Calculated properties

perovskite BaZrS3 (Pnma), on the r2SCAN+rVV10 structure by CAM-B3LYP → calculated smallest direct gap 4.40 eV [experimental value: band gap = 1.78 eV (powder, diffuse reflectance)]
Bi2Ga4O9 (Pbam) by SCAN → c33 221 GPa, c44 66.1 GPa, c66 77.1 GPa
KCu4AsS4 (P21), on the r2SCAN structure by r2SCAN with independent particles and HSE06's gap, where absorption reaches 1 per μm → calculated optical gap 2.35 eV
YNiSi3 (Cmmm) by r2SCAN+D3 → unit cell dimension a 3.901 angstrom, b 20.858 angstrom, c 3.931 angstrom [experimental value: a = 3.93, b = 21.021, c = 3.96 Å (single crystal, single-crystal X-ray diffraction, on the paper's own axes)]
Rb2CuVS4 (Fddd) by PBE0 → unit cell dimension a 5.458 angstrom, b 13.567 angstrom, c 23.777 angstrom [experimental value: a = 5.448, b = 13.31, c = 23.431 Å (293 K, diffraction, on the paper's own axes)]
malayaite (CaSnSiO5) by r2SCAN0 → calculated E_gap 6.74 eV
KBiSe2 (R-3m) by DFT-PBEsol → E_form -0.79 eV atom⁻¹
IrSi3 (P63mc) by DFT-r2SCAN → volume per atom 15.5 Å^3/atom [experimental value: volume = 13.57 Å³/atom (diffraction)]
GdPd3 (Pm-3m), on the r2SCAN structure by RPA → E_form -0.89 eV atom⁻¹ [experimental value: formation enthalpy = -319 kJ/mol (powder, direct synthesis calorimetry)]
Ba4Au3Ge20 (Pm-3n) by MS2 → E_form -0.35 eV atom⁻¹
cubic Lu2O3 by r2SCAN+D3 → unit cell dimension a 10.332 angstrom [experimental value: a = 10.391 Å]
MoF5 (C2/m) by PBE+U (remark: it relaxed far from the starting structure) → spin contribution to the Mo magnetic moment 0.50 μ_B
argutite (GeO2) by DFT-PBE → E_form -1.58 eV atom⁻¹ [experimental value: formation enthalpy = -580.2 kJ/mol (crII, 298.15 K)]
CsCl-type TmCd (Pm-3m) by r2SCANh → c33 92.1 GPa, c44 55.0 GPa, c66 55.0 GPa
alpha-BeH2 (Ibam) by SCAN → c33 94.7 GPa, c44 33.6 GPa, c66 25.2 GPa
orthorhombic perovskite NdScO3 by r2SCAN+rVV10 → volume per atom 12.9 Å^3/atom [experimental value: volume = 12.91 Å³/atom (diffraction)]